1. Sr₃Bi₂Se₆ (R3̄m, rhombohedral), +2.4% uniaxial deformation along [11̄00], cell otherwise fixed: rev-vdW-DF2 hole effective mass mh* harmonically averaged over directions 0.622 m_e, energy difference ΔE with respect to the unstrained lattice 3.964 meV/atom, uniaxial tensile stress (negative in compression) 1.796 GPa
2. CoB (Pnma, orthorhombic): DFT (r2SCAN) volume per atom 8 Å³ per atom; vs lab value: volume = 7.86 Å³/atom (diffraction)
3. C₄H₅N₃O₂ (P1, triclinic), at 6 GPa: r²SCAN+D3(BJ) hole effective mass mh* harmonically averaged over directions 1.435 m_e
4. LiGe₂ (R3̄m, rhombohedral): hybrid DFT (HSE06) near-Fermi-level density of states (DOS, window half-width ≈ 0.2 eV) 0.246 states/eV per atom, average band velocity magnitude at EF 8.910 10⁵ m/s